Simulation summary

crystal; symmetry; case; functional; remark; result; measured
BaCo2HfO6; R-3c; -; PBE+U; -; volume 15.8 Å³/atom; -
Hf2TiNb2N5; I4mm; -; r2SCAN; doubtful: it includes the strain energy of another functional's geometry; formation energy -1.61 eV/atom; -
BaBrI; F-43m; pressurized to 2 GPa; r2SCAN; without LO-TO splitting; highest zone-center phonon 106 cm-1; -
EuRu2Ge2; I4/mmm; -; PBE; -; "density 8.840 g/cm³; mean distance to the nearest neighbour 2.624 Å; lattice constant a 4.296 Å; lattice constant c 10.16 Å; mean distance from the Ru site to its 4 nearest neighbours 2.448 Å"; a = 4.276, c = 10.204 Å (CeAl2Ga2 type)
In2Ga3P2As3; Imm2; pressurized to 2 GPa; r2SCAN; -; hole mass (harmonic mean over directions) 0.153 m_e; -
Ge2SeTe; Pmn21; sheared by +2.25% between the [001] and [010] axes; r2SCAN; -; electron effective mass 0.36 m_e; -
In2AlSb3; I-4m2; under biaxial strain of +1% in the (001) plane; PBEsol; without LO-TO splitting; highest zone-center phonon 299 cm-1; -
Tl2Ba2CuO6; I4/mmm; -0.5% uniaxial strain along [001]; PBEsol; -; "lattice constant a 3.838 Å; lattice constant c 23.35 Å; density 8.140 g/cm³; mean distance to the nearest neighbour 2.116 Å; shortest distance from Cu to its first shell of neighbours 1.919 Å; longest distance from Cu to its first shell of neighbours 1.919 Å"; unstrained Tl2Ba2CuO6 (I4/mmm): a = 3.866, b = 3.866, c = 23.239 Å, density 8.06 g/cm³
Y2InN3; P-3m1; pressurized to 15 GPa; PBE+D3(BJ)-ATM; -; volume 12.8 Å³/atom; -
FeB4; Pnnm; at 5 GPa; LDA; -; calculated band gap 0.00 eV; FeB4 (Pnnm) at ambient pressure: band gap 0 eV (a metal, no gap)
Ba2PCl; R-3m; uniaxial strain ε = +4.5% along [1-100]; PBE; -; volume 37.6 Å³/atom; unstrained Ba2PCl (R-3m): volume 35.15 Å³/atom (diffraction)
Cu2TlSe2O10; C2/m; under biaxial strain of -1.5% in the (001) plane; PBEsol; -; longest distance from O to its first shell of neighbours 1.882 Å; -
HfZr2VO8; P-4m2; -; PBEsol; -; volume 10.5 Å³/atom; -
AlTaCl8; P2; -; HSE03; -; calculated band gap 3.62 eV; -
K2ClBr; R-3m; under biaxial strain of +1.5% in the (0001) plane; PET-OMat-S (machine-learned potential); -; volume 35.6 Å³/atom; -
NbZrTi2Si8; Amm2; -; PBEsol; -; density of states within about 0.4 eV of the Fermi level 0.340 states/eV per atom; -
InGa3O6; Cm; under biaxial strain of +2.4% in the (100) plane; PBE; -; "longest distance from O to its first shell of neighbours 2.182 Å; strain normal to the (100) plane -3.938 %"; -
dinickel silicide; Pnma; -; PBEsol; -; "lattice constant a 4.915 Å; lattice constant b 3.700 Å; lattice constant c 7.008 Å; density 7.582 g/cm³; mean distance to the nearest neighbour 2.301 Å; shortest distance from Si to its first shell of neighbours 2.291 Å"; a = 4.99, b = 3.72, c = 7.06 Å (diffraction, on the paper's own axes), density 7.27 g/cm³ (δ)
CdZnSeTe; P3m1; -; RPBE; -; formation energy -0.48 eV/atom; -
Ba3Sr3Sn2S2; P-4m2; -; PET-OMat-S (machine-learned potential); -; lowest optical phonon at the zone centre (negative if imaginary) -25.67 cm⁻¹; -
NaCrTe2; R-3m; -; PBE; -; formation energy -0.50 eV/atom; -
Ga3Al3N5P; P3m1; +1% uniaxial strain along [1-100]; PBE; -; mean transverse strain -0.233 %; -
Zn2ZrTiO6; R-3; R-3 order with 100% unlike pairs; LAK; doubtful: it includes the strain energy of another functional's geometry; formation energy -2.82 eV/atom; -
HfVS4; P-3m1; -; LDA; -; magnetic moment 0.16 μB/atom; -